First-principles data

Task: estimate the r²SCAN result for Be3SiO5 (P21).
Answer: total magnetic moment per atom 0.00 μ_B/atom

Task: estimate the r2SCAN+rVV10 result for orthorhombic Ag₅I₄Br (Immm).
Answer: E_f -0.29 eV per atom

Task: estimate the r2SCANh result for CaBiO3 (R3).
Answer: theoretical min. direct gap 2.36 eV and mass density 6.66 g/cc

Task: estimate the r2SCAN+U result for Mn5H2F8 (Pbcn).
Answer: mass density 3.84 g/cc and E_compound − E_competing phases 26 meV per atom

Task: estimate the r²SCAN result for monoclinic Nb₃Ba₂RbO₁₀ (Cm).
Answer: theoretical band gap E_g 2.30 eV

Task: estimate the r²SCAN result for Ba3NiS5 (P63/m).
Answer: theoretical min. direct gap 1.61 eV

Q: What does r²SCAN give for orthorhombic BeCoAs (Pnma)?
A: The total magnetic moment per atom is 0.24 μ_B/atom.

Q: What does GGA-PBE give for CrTiOCl7 (Imm2)?
A: The total magnetic moment per atom is 0.10 μ_B/atom.

Task: estimate the r2SCAN+U result for trigonal Cr₂Fe₂KO₇ (P312).
Answer: maximum atomic magnetic moment μ_max 3.67 μB, μ_0M_s 0.00 T and energetic preference for ferromagnetism over the lowest-lying alternative ordering -155.5 meV per magnetic atom

Q: What does r2SCAN+rVV10 give for AcPtBi (R3m)?
A: The mass density is 11.62 g/cc, the cohesive energy E_c is 5.23 eV per atom and the D(E_F) is 0.019 per eV per atom.

Q: What does r2SCAN+U give for CoGa2O4 (Fd-3m)?
A: The mass density is 5.98 g/cc and the E_compound − E_competing phases is -50 meV per atom.

Task: estimate the r2SCAN+rVV10 with independent particles and HSE06's gap, at long wavelengths result for monoclinic GaSiBr₃ (P2₁/m) (gap: HSE06, wavelength: 589, thickness: 500).
Answer: index of refraction n(λ → ∞) at the independent-particle level 2.11 and zero-frequency birefringence at the independent-particle level 0.040

Task: estimate the GGA-PBE result for LiScSiO4 (Cmcm).
Answer: mass density 3.19 g/cc, E_compound − E_competing phases 33 meV per atom and cohesive energy E_c 6.19 eV per atom

Task: estimate the r²SCAN result for trigonal PuCs₂F₆ (P-3m1) (remark: the magnetic order is undecided).
Answer: total magnetic moment per atom 0.44 μ_B/atom

Task: estimate the r2SCAN+U result for rhombohedral MnBiO₃ (R-3).
Answer: E_f -1.67 eV per atom

Experiment gives TiB2 (P6/mmm) a density of 4.5 g/cm³ (whisker) and a cohesive energy of 445 kcal/mol, or 6.43 eV per atom (derived from formation enthalpy at 298 K).
Task: estimate the r2SCAN+rVV10 result for AlB2-type TiB₂.
Answer: mass density 4.54 g/cc, cohesive energy E_c 6.97 eV per atom and D(E_F) 0.123 per eV per atom

Experimentally, V2O5 (Pmmn) has a bulk modulus of 50 GPa.
Task: estimate the r2SCAN+rVV10 result for alpha-V2O5 (Pmmn).
Answer: K_0 79 GPa

Q: What does r2SCAN+rVV10 give for orthorhombic K₂GeAs₂ (Ibam)?
A: The E_f is -0.51 eV per atom.

Q: What does GGA-PBE give for monoclinic Mn₃NaO₆ (C2/m)?
A: The total magnetic moment per atom is 1.00 μ_B/atom.

Q: What does an optimally tuned hybrid with spin-orbit coupling give for hexagonal BaNaSb (P-62m)?
A: The theoretical band gap E_g is 1.41 eV.

Q: What does r²SCAN give for tetragonal La₂LiP₂ (P4/nmm)?
A: The E_f is -1.46 eV per atom.

Q: What does r2SCAN+U give for ilmenite-type ZnTiO3 (R-3)?
A: The total magnetic moment per atom is 0.00 μ_B/atom.

Task: estimate the r²SCAN result for monoclinic LuLiO₂ (Cm).
Answer: total magnetic moment per atom 0.00 μ_B/atom

Q: What does GGA-PBE give for cubic RbCsCl₂ (Fm-3m)?
A: The total magnetic moment per atom is 0.00 μ_B/atom.

Task: estimate the r2SCANh result for cubic Cr₂CdTe₄ (Fd-3m).
Answer: E_f -0.56 eV per atom

Experiment gives MgOHF (Pnma) a volume of 9.10 Å³/atom (diffraction).
Q: What does GGA-PBE give for orthorhombic MgOHF (Pnma)?
A: The V/N is 9.4 A^3/atom.

Task: estimate the r2SCAN+U result for RbFeCrF6 (I-4m2).
Answer: maximum atomic magnetic moment μ_max 3.46 μB, μ_0M_s 0.63 T and energetic preference for ferromagnetism over the lowest-lying alternative ordering 5 meV per magnetic atom

Task: estimate the r²SCAN result for orthorhombic Co₂NiO₄ (Imma).
Answer: E_f -1.29 eV per atom

Task: estimate the r2SCAN+U, with Eu²⁺ and U = 5 eV result for tetragonal Eu₂CaLi₂F₈ (I4/mmm).
Answer: position of the lowest unoccupied 4f level (r2SCAN+U) 14.7 eV and highest filled 4f level in r2SCAN+U 3.9 eV

Task: estimate the r²SCAN result for hexagonal Ir₆GdB₃ (P-6).
Answer: mass density 16.66 g/cc, E_compound − E_competing phases 69 meV per atom, cohesive energy E_c 6.96 eV per atom and D(E_F) 0.33 per eV per atom

Q: What does r2SCAN+U give for monoclinic VNiLiF₇ (C2) (element: Li)?
A: The binding energy averaged over all Li atoms in the crystal is 5.23 eV per atom, the average open-circuit voltage (OCV) for full lithium removal is 5.23 V, the ΔV/V_0 on Li insertion (V_0 = volume of the Li-free host) is -1.5 %, the E_hull of the fully Li-depleted phase (that phase excluded from the hull) is 54 meV per atom and the mean Li extraction potential from full to zero Li content is 5.23 V.

Task: estimate the r²SCAN result for trigonal Ga₅AlB₆O₁₈ (P-3).
Answer: mass density 4.77 g/cc, E_compound − E_competing phases 1 meV per atom and cohesive energy E_c 5.98 eV per atom